Computed values

Task: estimate the GGA-PBEsol result for Cs2CuBi in Cmcm.
Answer: modulus of rigidity (G) 5 GPa and Young's modulus 13 GPa

Q: What does r²SCAN give for CsSc3O5 in R32?
A: The modulus of rigidity (G) is 58 GPa and the Young's modulus is 149 GPa.

Task: estimate the r²SCAN result for Mg9In14GeS32 in Cmm2.
Answer: modulus of rigidity (G) 27 GPa and Young's modulus 72 GPa

Q: What does r²SCAN give for Na2Mg5Al18O32F2 in R3m?
A: The modulus of rigidity (G) is 57 GPa and the Young's modulus is 151 GPa.

Q: What does r²SCAN give for Ga6Ge2BiAs3 in Cm?
A: The modulus of rigidity (G) is 27 GPa and the Young's modulus is 70 GPa.

Q: What does r2SCAN+U give for Fe9O14 in P21/c?
A: The modulus of rigidity (G) is 87 GPa and the Young's modulus is 228 GPa.

Q: What does r²SCAN give for baria in P63/mmc?
A: The modulus of rigidity (G) is 15 GPa and the Young's modulus is 41 GPa.
Experimentally, BaO (Fm-3m) has a shear modulus of 35.4 GPa.

Q: What does r2SCAN+U give for Ni5Rh2O8 in P-1?
A: The modulus of rigidity (G) is 85 GPa and the Young's modulus is 221 GPa.

Task: estimate the r²SCAN result for CaBi2O6 in P321.
Answer: modulus of rigidity (G) 45 GPa and Young's modulus 119 GPa

Q: What does r2SCAN+rVV10 give for Sc6Cu2O in P21/c?
A: The modulus of rigidity (G) is 50 GPa and the Young's modulus is 127 GPa.

Task: estimate the r²SCAN result for Y12Hf15N28 in R3m.
Answer: modulus of rigidity (G) 159 GPa and Young's modulus 385 GPa

Q: What does r²SCAN give for Zn3SeS2 in Imm2?
A: The modulus of rigidity (G) is 34 GPa and the Young's modulus is 88 GPa.